DFT results

AuAlMn$_{2}$O$_{6}$ [#25], at 5 GPa / DFT-PBEsol / total magnetic moment per atom 0.60 Bohr magnetons per atom
TaMoRuCo [#47] / DFT-PBEsol / formation energy -0.06 eV per atom
VSnS$_{4}$ [#156], -0.75% biaxial strain in the (0001) plane / DFT-HSE06 / largest atomic spin magnetic moment 1.289 Bohr magnetons
MgF2 [Pa-3] / DFT-PBE / calculated density 3.309 g/cm3 / average nearest-neighbor distance 2.042 Å / a-axis length 5.001 Å / smallest separation between any magnesium atom and another atom 2.042 Å; vs experiment: MgF2 (P42/mnm): density 3.148 g/cm³ (theoretical density)
TaNbV2O10 [P4] / DFT-PBE (remark: doubtful) / orientationally averaged effective hole mass (harmonic average) 1.624 m_e
Sn2Si3 [Imm2] / DFT (LDA) / volume per atom 25.0 Å^3/atom
BaSrZr$_{2}$O$_{6}$ [#38] / r2SCAN+rVV10 / theoretical direct band gap 4.103 eV
InBCO, sheet / DFT (LDA) (remark: without LO-TO splitting) / top zone-centre optical mode 856 1/cm
In6PAs4Sb [Pm], -1% biaxial strain in the (001) plane / DFT-r2SCAN / largest As–ligand distance in the first coordination shell 2.671 Å / ε$_{⊥}$ (normal to the (001) plane) 0.589 %
Mn$_{2}$HF [#115] / MACE-MPA-0 (machine-learned potential) (remark: doubtful: it relaxed to a cell whose proportions differ from the given one's by over 8%; without LO-TO splitting) / top zone-centre optical mode 913 1/cm
ordered Ni$_{2}$Ge$_{0.5}$Si$_{0.5}$ [#187] / MACE-MPA-0 (machine-learned potential) / volume per atom 11.4 Å^3/atom
B$_{4}$NP$_{2}$As [#38] / PET-OMat-S (machine-learned potential) / softest optical mode frequency at q = 0 (negative if unstable) 79.44 1/cm
MnCoPd$_{3}$Ni$_{3}$ [#115] / DFT-PBE / a-axis length 3.728 Å / unit cell dimension c 7.526 Å / calculated density 9.669 g/cm3 / average nearest-neighbor distance 2.574 Å
In$_{2}$AlN$_{3}$ [#36], -1.6% biaxial strain in the (100) plane / PW91 / theoretical E$_{g}$ 0.96 eV
CdSnO2 [P4mm] / HSE06@PBE / theoretical E$_{g}$ 1.13 eV
Cs$_{2}$Ge$_{2}$Cl$_{3}$Br$_{3}$ [#8] / DFT-HSE06 / theoretical direct band gap 0.725 eV
InGaPSb [#25], -1.6% biaxial strain in the (010) plane / DFT-PBEsol / a-axis length 4.119 Å / cell parameter along the b axis 4.300 Å / unit cell dimension c 5.933 Å / calculated density 5.330 g/cm3 / average nearest-neighbor distance 2.499 Å / minimum first-shell coordination distance d$_{min}$ of Sb 2.609 Å
half-Heusler MgCuSb, -0.75% biaxial strain in the (001) plane / DFT-PBE / volume per atom 20.1 Å^3/atom; vs experiment: unstrained MgCuSb (F-43m): volume 19.55 Å³/atom (diffraction)
Ba₂LaRuO₆ [C2/m], at 5 GPa / HSE06@PBE / largest atomic spin magnetic moment 1.997 Bohr magnetons; vs experiment: Ba2LaRuO6 (C2/m) at ambient pressure: ordered moment 1.96 μB (for Ru, give or take 0.1, by neutron diffraction)
Li$_{2}$P$_{3}$ [#12], at 6 GPa / PBE+D3(BJ) / theoretical E$_{g}$ 0.63 eV
ordered Mg$_{0.5}$Zn$_{0.5}$Se [#156] / DFT-PBE / orientationally averaged effective hole mass (harmonic average) 0.347 m_e / Hill shear modulus 19.37 GPa / E$_{VRH}$ 51.42 GPa / energy relative to the R3m phase 0.52 meV atom⁻¹ / Voigt-Reuss-Hill Poisson ratio ν$_{VRH}$ 0.328
MnS [R-3m], +1.6% uniaxial strain along [0001] / PBE+rVV10L+U / total magnetic moment per atom 0.00 Bohr magnetons per atom
B20 CoSi [P213] / PET-OMat-S (machine-learned potential) / formation energy -0.61 eV per atom; vs experiment: formation enthalpy -0.52 eV/atom (FeSi type)
Mn$_{2}$NiZn [#123], +2% uniaxial strain along [100], other dimensions held / PET-OMat-S (machine-learned potential) / strain energy E$_{s}$ 2.428 meV atom⁻¹ / σ (uniaxial, tension positive) 2.796 GPa